- tetragonal Zn3Ge2 (space group P4/mbm), at p = 4 GPa: rSCAN theoretical E_gap 0.00 eV
- W2Se3Te (space group P3m1), +3% biaxial strain in the (0001) plane, other dimensions held: DFT (LDA) theoretical E_gap 0.45 eV
- SiSn (space group Imm2): PBE0 theoretical E_gap 0.83 eV
- tetragonal ordered Hf0.5Ti0.5O2 (space group P-4m2), at p = 12 GPa: TPSS theoretical E_gap 2.67 eV; vs lab value: Hf0.5Ti0.5O2 (orthorhombic, Pbcn): optical gap 3.42 eV (film, annealed, indirect allowed transition, XPS Hf:Ti 0.38:0.62, optical absorption)
- hexagonal YRe2 (space group P6_3/mmc): DFT-r2SCAN theoretical E_gap 0.00 eV; vs lab value: band gap 0 eV (C14, a metal, no gap)
- cubic caesium silver antimony bromide (Cs2AgSbBr6) (space group Fm-3m), with the lattice vectors of Cs2AgSbI6: PW91 theoretical E_gap 1.16 eV; vs lab value: unstrained Cs2AgSbBr6 (double perovskite, Fm-3m): band gap 1.64 eV (indirect)
- tetragonal ordered MgMnS0.5Se0.5Te (space group P4mm): rev-vdW-DF2 (remark: not the ground state) theoretical E_gap 0.00 eV
- rock-salt rubidium chloride: LAK theoretical E_gap 5.46 eV; vs lab value: band gap 8.3 eV
- trigonal HfCrN2 (space group P-3m1): DFT-HSE06 theoretical E_gap 0.00 eV
- tetragonal ordered Hf0.5Ti0.5N (space group P4/mmm), (100) biaxial strain, ε = +1%: DFT-r2SCAN theoretical E_gap 0.00 eV
- monoclinic RuCo5 (space group P2/m): DFT (LDA) theoretical E_gap 0.00 eV
- WMoSe4 (space group P-6m2): HSE06@PBE theoretical E_gap 1.31 eV; vs lab value: Mo0.5W0.5Se2 (monolayer, P63/mmc): optical gap 1.65 eV (monolayer, 12 K, photoluminescence)